Simulation summary

When CaZnSSe [R3m] is calculated with PET-MAD-S 1.6 (machine-learned potential), the softest optical mode frequency at q = 0 (negative if unstable) is 41.87 1/cm.

We ran r²SCAN+D4 on LiH3O2 [C2/m] (biaxial ε∥ = -1.5%, (001) plane) and found that its orientationally averaged effective hole mass (harmonic average) is 3.264 m_e.

Measurements on unstrained C6Cl2N2S4 (P21/c) find a volume of 16.90 Å³/atom (293 K, diffraction). When C6Cl2N2S4 [P21/c] (+2.4% biaxial strain in the (001) plane) is calculated with r²SCAN+D4, the mean atomic volume is 17.4 Å^3/atom.

When C8H6S2 [P21/c] (+0.75% uniaxial strain along [001]) is calculated with HLE17, the orientationally averaged effective hole mass (harmonic average) is 7.107 m_e.

When Cd3MgS2Se2 [Cmmm] (+0.5% uniaxial strain along [010]) is calculated with r²SCAN, the E_strain is 0.128 meV/atom and the longitudinal stress in uniaxial tension (+) or compression (−) is 0.498 GPa.

When Ag3Cs2FrSb2 [R-3m] is calculated with HSE06, the heat of formation is -0.40 eV atom⁻¹.

When Al4InPSb4 [I-4] (under 0.5 GPa pressure) is calculated with SevenNet-l3i5 (machine-learned potential), the mean atomic volume is 28.9 Å^3/atom.

When InK2CsBr4 [I4/mmm] (under 2 GPa pressure) is calculated with r²SCAN-L, the orientationally averaged effective hole mass (harmonic average) is 0.426 m_e.